According to DFT-PBEsol, Ni (Fm-3m) has a C12 of 186.0 GPa, a C44 of 153.3 GPa, a largest local magnetic moment (spin contribution) of 0.659 μB, a Poisson's ratio (Hill) of 0.294, a longitudinal sound speed in the polycrystalline material of 6.356 km/s and a transverse elastic wave velocity in the polycrystal of 3.436 km/s. As measured, it has a C12 of 154.9 GPa (single crystal, 300 K), a C44 of 124.7 GPa (cubic, single crystal, 298 K), an ordered moment of 0.6 μB (fcc, for Ni, 0 K, neutron diffraction), a Poisson's ratio of 0.31 (293 K), a longitudinal speed of sound of 5.6 km/s (isotropic) and a transverse speed of sound of 2929 m/s (293 K, unmagnetised, soft).
At the DFT-PBEsol level, HgNdMgNa (F-43m) (remark: not the ground state) shows a C12 of 27.75 GPa, a C44 of 22.66 GPa and a largest local magnetic moment (spin contribution) of 3.288 μB.